Computed values

At the PBE level, the (001) surface of Ba2HfO4 (space group I4/mmm) (20.3 Å film) shows a calculated Eg of 2.67 eV.
At the r2SCAN level, a (001)-cut slab of Al3Ru2 (around 7 Å in thickness) shows a calculated Eg of 0.00 eV.
According to r2SCAN, MoNbS3 (space group P21/m) has a calculated Eg of 0.00 eV.
At the rev-vdW-DF2 level, an atomically thin sheet of Ge4SSeTe2 (space group P21/m) (2 monolayers) shows a calculated Eg of 0.62 eV.
At the r2SCAN+rVV10 level, a sheet of CrI2 (space group Cmc21) (4 layers) shows a calculated Eg of 0.28 eV.
At the HSE06@PBE level, an atomically thin sheet of SSeSi (space group P3m1) (3 monolayers) shows a calculated Eg of 0.92 eV.
At the GLLB-SC level, an atomically thin sheet of MoS4W (space group Pmma) (2 monolayers) shows a calculated Eg of 1.80 eV. Experiment gives MoS4W (alloy, P63/mmc) a band gap of 2.2 eV (1 layer, 300 K, scanning tunnelling spectroscopy).
At the revPBE level, a (111)-cut slab of columbium (roughly 10 Å in thickness, outermost Nb sites occupied by Ti) shows a calculated Eg of 0.00 eV.
According to HSE06, Pb4SSe3(110) (space group P4/mmm) (film 6.0 angstroms in thickness) has a calculated Eg of 1.89 eV.
According to PBEsol, CdMgSSe (space group P3m1) has a calculated Eg of 1.38 eV.
According to r2SCAN, Mo2S3Se (space group P2/m) has a calculated Eg of 0.79 eV. When Mo2S3Se (alloy, P63/mmc) is measured, the optical gap is 1.79 eV (1 layer, photoluminescence).
At the PBEsol level, zinc-blende ZnS (space group F-43m) shows a calculated Eg of 2.09 eV. In the lab, it shows a band gap of 3.8 eV (sphalerite, p-type).
According to PBE, tin monocarbide(001) (space group Fm-3m) (film 9.5 angstroms in thickness) has a calculated Eg of 0.00 eV.
According to HSE06, GaAlAsSb (space group Pmm2) has a calculated Eg of 0.87 eV.
At the HSE06@PBE level, an atomically thin sheet of MoSeTe (space group C2/m) (2 monolayers) shows a calculated Eg of 1.43 eV.
According to LDA, MoSi6Ti2(001) (space group C222) (film 19.4 angstroms in thickness) has a calculated Eg of 0.00 eV.
At the PBE0@PBE level, CdZnTe2 (space group R3m) shows a calculated Eg of 2.07 eV.
According to PBE+D3(BJ), MoSe4W (space group C2/m) has a calculated Eg of 0.80 eV. In the lab, Mo0.5W0.5Se2 (monolayer, P63/mmc) shows an optical gap of 1.65 eV (monolayer, 12 K, photoluminescence).
According to PBEsol+D3(BJ), hcp elemental cadmium(0001) (film 10.6 angstroms in thickness) has a calculated Eg of 0.00 eV. As measured, bulk Cd (P63/mmc) has a band gap of 0 eV (a metal, no gap).
At the HSE06@PBE level, CsKO2Tl2 (space group P-1) shows a calculated Eg of 2.10 eV.
At the PBE level, corundum-type diindium trioxide(0001) (film 4.9 angstroms in thickness) shows a calculated Eg of 1.14 eV. Measurements on bulk In2O3 (corundum type, R-3c) find a band gap of 3.0 eV (approximate).
At the PBEsol level, the (110) surface of PtNiSi2 (space group P4mm) (9.2 Å film) shows a calculated Eg of 0.00 eV.
At the optB88-vdW level, a (110)-cut slab of AgSe (roughly 10 Å in thickness, outermost Se sites occupied by Te) shows a calculated Eg of 0.00 eV.
At the PBE level, Au3Ga3Sb2 (space group Pmm2) shows a calculated Eg of 0.00 eV.
At the rSCAN level, GePt2Si(100) (space group Pmn21) (film 7.3 angstroms in thickness) shows a calculated Eg of 0.00 eV.
At the PBEsol level, CoCrSi2(001) (space group P21) (film 9.0 angstroms in thickness) shows a calculated Eg of 0.00 eV.
At the HSE06@PBE level, an atomically thin sheet of HSi3 (Cl substituted for the outermost H atoms) shows a calculated Eg of 1.35 eV.
At the PBE level, a (001)-cut slab of Ag2Pd (≈9-Å-thick layer, film plane {110} in the underlying cubic frame, outermost Ag exchanged for Cu) shows a calculated Eg of 0.00 eV.
According to r2SCAN, the (11-20) surface of Hg4ZnSeTe4 (space group R3m) (6.7 Å film) has a calculated Eg of 1.13 eV.
At the HSE06 level, C3GeSiSn3 (space group R3m) shows a calculated Eg of 0.22 eV.
At the HSE06@PBE level, GeO16SiSn6 (space group Pmmm) shows a calculated Eg of 3.23 eV.
According to HSE03, AlGa3O6 (space group Cm) has a calculated Eg of 4.07 eV. In the lab, Al0.5Ga1.5O3 (alloy, monoclinic beta, C2/m) shows a band gap of 5.15 eV (film, XPS energy loss onset).